{"compound": "trivanadium pentoxide", "space_group": "P2₁/c", "method": "r2SCAN+U", "largest atomic moment [μB]": 1.46, "magnetisation [T]": 0.65, "lead of parallel spins over the best other order [meV per magnetic atom]": 7.3, "measured": "V3O5 (P2/c): ordered moment = 0.67 μB (for V, 1.5 K, neutron powder diffraction)"}
{"compound": "beryllium molybdenum nitride Be₂MoN₃", "space_group": "P6₃/mmc", "method": "DFT (r2SCAN)", "remark": "the magnetic order is undecided", "largest atomic moment [μB]": 0.26, "magnetisation [T]": 0.13, "size of the spin polarisation at Fermi level [%]": 68, "lead of parallel spins over the best other order [meV per magnetic atom]": 2}
{"compound": "Na4CoO4", "space_group": "P-421c", "method": "DFT-PBE", "largest atomic moment [μB]": 2.82, "magnetisation [T]": 0.00, "lead of parallel spins over the best other order [meV per magnetic atom]": -12}
{"compound": "CoO", "space_group": "P63/mmc", "method": "r2SCAN+U+rVV10", "largest atomic moment [μB]": 2.56, "magnetisation [T]": 0.00, "lead of parallel spins over the best other order [meV per magnetic atom]": -92, "measured": "CoO (Fm-3m): ordered moment = 3.98 μB (for Co)"}
{"compound": "Th-Ni-Pt compound ThNi₃Pt₂", "space_group": "P6/mmm", "method": "DFT (r2SCAN)", "largest atomic moment [μB]": 0.54, "magnetisation [T]": 0.18, "size of the spin polarisation at Fermi level [%]": 48, "lead of parallel spins over the best other order [meV per magnetic atom]": 25}
{"compound": "iron hafnium oxide FeHfO₃", "space_group": "Cmcm", "method": "r2SCAN+U", "largest atomic moment [μB]": 3.38, "magnetisation [T]": 0.00, "lead of parallel spins over the best other order [meV per magnetic atom]": -21}
{"compound": "silver nickel fluoride AgNiF₃", "space_group": "Pnma", "method": "DFT-PBE", "largest atomic moment [μB]": 1.58, "magnetisation [T]": 0.00, "lead of parallel spins over the best other order [meV per magnetic atom]": -126}
{"compound": "uranium hafnium nitride UHf₂N₂", "space_group": "R3̄m", "method": "DFT (r2SCAN)", "largest atomic moment [μB]": 1.54, "magnetisation [T]": 0.00, "size of the spin polarisation at Fermi level [%]": 0.0, "lead of parallel spins over the best other order [meV per magnetic atom]": -8}
{"compound": "barium silver niobium oxide Ba₂AgNbO₆", "space_group": "Fm3̄m", "method": "DFT (r2SCAN)", "largest atomic moment [μB]": 0.63, "magnetisation [T]": 0.00, "lead of parallel spins over the best other order [meV per magnetic atom]": -104.8}
{"compound": "SrTcO3", "space_group": "Pnma", "method": "DFT (r2SCAN)", "largest atomic moment [μB]": 1.50, "magnetisation [T]": 0.00, "lead of parallel spins over the best other order [meV per magnetic atom]": -348.6, "measured": "ordered moment = 1.9 μB (perovskite, powder, for Tc, earlier experiment)"}
{"compound": "Mn8Zn5Al3", "space_group": "I4/mmm", "method": "DFT (r2SCAN)", "largest atomic moment [μB]": 3.61, "magnetisation [T]": 1.46, "size of the spin polarisation at Fermi level [%]": 41, "lead of parallel spins over the best other order [meV per magnetic atom]": 25}
{"compound": "UAu2Al", "space_group": "Pnma", "method": "DFT-PBE", "largest atomic moment [μB]": 2.28, "magnetisation [T]": 0.00, "size of the spin polarisation at Fermi level [%]": 0.0, "lead of parallel spins over the best other order [meV per magnetic atom]": -29}
{"compound": "manganese iron ruthenium germanide Mn₂FeRuGe₂", "space_group": "P4̄m2", "method": "DFT (r2SCAN)", "largest atomic moment [μB]": 3.84, "magnetisation [T]": 0.00, "size of the spin polarisation at Fermi level [%]": 0.0, "lead of parallel spins over the best other order [meV per magnetic atom]": -11}
{"compound": "Eu(OH)Cl", "space_group": "P3m1", "method": "r2SCAN+rVV10", "largest atomic moment [μB]": 6.71, "magnetisation [T]": 1.18, "lead of parallel spins over the best other order [meV per magnetic atom]": 3}
{"compound": "gadolinium palladium oxide Gd₂PdO₄", "space_group": "I4/mmm", "method": "DFT (r2SCAN)", "largest atomic moment [μB]": 6.86, "magnetisation [T]": 0.00, "size of the spin polarisation at Fermi level [%]": 0.0, "lead of parallel spins over the best other order [meV per magnetic atom]": -4}
{"compound": "lanthanum uranium oxide LaUO₄", "space_group": "C2/c", "method": "DFT-PBE", "largest atomic moment [μB]": 0.84, "magnetisation [T]": 0.13, "lead of parallel spins over the best other order [meV per magnetic atom]": 3}
{"compound": "holmium chromate(V)", "space_group": "I4₁/amd", "method": "r2SCAN+U", "remark": "4f moments left out; the magnetic order is undecided", "largest atomic moment [μB]": 0.80, "magnetisation [T]": 0.15, "lead of parallel spins over the best other order [meV per magnetic atom]": 5}
{"compound": "NiFeO(AsO4)", "space_group": "P-1", "method": "r2SCAN+U", "largest atomic moment [μB]": 3.97, "magnetisation [T]": 0.13, "lead of parallel spins over the best other order [meV per magnetic atom]": -59}
{"compound": "Heusler Au₂TiIn", "method": "DFT (r2SCAN)", "largest atomic moment [μB]": 0.55, "magnetisation [T]": 0.00, "size of the spin polarisation at Fermi level [%]": 0.0, "lead of parallel spins over the best other order [meV per magnetic atom]": -8}
{"compound": "gadolinium lead carbide Gd₃PbC", "space_group": "Pm3̄m", "method": "DFT (r2SCAN)", "largest atomic moment [μB]": 7.03, "magnetisation [T]": 2.08, "size of the spin polarisation at Fermi level [%]": 70, "lead of parallel spins over the best other order [meV per magnetic atom]": 33}
{"compound": "Sr₃Fe₂O₅(OH)₂·2H₂O", "space_group": "C2", "method": "r2SCAN+rVV10", "largest atomic moment [μB]": 3.59, "magnetisation [T]": 0.00, "lead of parallel spins over the best other order [meV per magnetic atom]": -368}
{"compound": "barium yttrium cobalt oxide BaYCo₂O₅", "space_group": "P4/mmm", "method": "r2SCAN+U", "largest atomic moment [μB]": 2.22, "magnetisation [T]": 0.00, "size of the spin polarisation at Fermi level [%]": 0.0, "lead of parallel spins over the best other order [meV per magnetic atom]": -37}
{"compound": "CrPaTcO6", "space_group": "P312", "method": "r2SCAN+U", "largest atomic moment [μB]": 2.39, "magnetisation [T]": 0.00, "lead of parallel spins over the best other order [meV per magnetic atom]": -56}
{"compound": "MnPdTe4", "space_group": "C2/m", "method": "r2SCAN+rVV10", "largest atomic moment [μB]": 3.70, "magnetisation [T]": 0.00, "size of the spin polarisation at Fermi level [%]": 0.0, "lead of parallel spins over the best other order [meV per magnetic atom]": -7}